Calculated properties

DFT (PBEsol) run on tetragonal Ba₂Li₂CoO₂Se₂ [I4/mmm, no. 139] finished: formation energy = -1.67 eV atom⁻¹
hybrid DFT (HSE06) run on orthorhombic K₂V₂Br₅Cl [Amm2, no. 38] (remark: not the ground state) finished: formation energy = -1.76 eV atom⁻¹
MACE-MPA-0 (machine-learned potential) run on Zr3HfAl8 [P3m1] finished: formation energy = -0.51 eV atom⁻¹
vdW-DF-cx run on monoclinic LaBrI₂ [P2₁/m, no. 11] finished: formation energy = -2.32 eV atom⁻¹
PET-OMAD-S (machine-learned potential) run on trigonal TiWSi₂C₄ [P3m1, no. 156] finished: formation energy = 0.03 eV atom⁻¹
hybrid DFT (HSE06) run on orthorhombic Sr₂FeO₃ [Immm, no. 71] (remark: doubtful) finished: formation energy = -2.40 eV atom⁻¹
DFT (r2SCAN) run on rhombohedral BaCuSn₂ [R3̄m, no. 166] finished: formation energy = -0.42 eV atom⁻¹
vdW-DF-cx run on trigonal Rh₃NiGa₂ [P3̄m1, no. 164] (remark: doubtful: it includes the strain energy of another functional's geometry) finished: formation energy = -0.45 eV atom⁻¹
DFT (r2SCAN) run on orthorhombic VPt₂ [Cmcm, no. 63] finished: formation energy = -0.54 eV atom⁻¹; vs measured: VPt2 (Immm): formation enthalpy -111.6 kJ/mol, or -0.3856 eV/atom (direct synthesis calorimetry at 1473 K)
r2SCAN+SOC run on trigonal AgTlGeH₆ [P312, no. 149] finished: formation energy = 0.44 eV atom⁻¹
MS-PBEl run on rhombohedral In₃Ga₂Al₂Sb₇ [R3m, no. 160] (remark: doubtful: it includes the strain energy of another functional's geometry) finished: formation energy = -0.12 eV atom⁻¹
MACE-MPA-0 (machine-learned potential) run on trigonal La₃C₂ [P3̄m1, no. 164] finished: formation energy = -0.10 eV atom⁻¹
vdW-DF-C09 run on Li4AgI5 [R3m] finished: formation energy = -1.33 eV atom⁻¹
DFT (PBEsol) run on monoclinic Ag₂Al₂Se₃Te [C2, no. 5] finished: formation energy = -0.49 eV atom⁻¹
DFT (PBEsol) run on monoclinic ordered SiSe₁.₅S₀.₅ [C2, no. 5] finished: formation energy = -0.47 eV atom⁻¹
DFT (PBEsol) run on orthorhombic Ca₂Pd₄SiGeP₂ [Amm2, no. 38] finished: formation energy = -0.88 eV atom⁻¹
DFT (PBEsol) run on triclinic NaBaAgSnTeS₃ [P1, no. 1] finished: formation energy = -0.91 eV atom⁻¹
DFT (LDA) run on tetragonal B₇NP₆ [I4̄m2, no. 119] (remark: doubtful: it includes the strain energy of another functional's geometry) finished: formation energy = -0.40 eV atom⁻¹
DFT (PBEsol) run on tetragonal Ba₂PtAgN [P4/mmm, no. 123] finished: formation energy = -0.52 eV atom⁻¹
r2SCAN+D3(BJ)-ATM+SOC run on trigonal Ti₃MoAl₂C₂ [P3m1, no. 156] finished: formation energy = -0.71 eV atom⁻¹
optB88-vdW run on tetragonal BaCaLa₂Au [P4/mmm, no. 123] finished: formation energy = -0.17 eV atom⁻¹
hybrid DFT (HSE06) run on rhombohedral TaWMoAs₃ [R3, no. 146] finished: formation energy = -0.29 eV atom⁻¹
RPA@PBEsol run on cubic VFeCoGa [F4̄3m, no. 216] (remark: doubtful: it includes the strain energy of another functional's geometry) finished: formation energy = -0.26 eV atom⁻¹
DFT (r2SCAN) run on MgZn2S3 [R3m] finished: formation energy = -1.19 eV atom⁻¹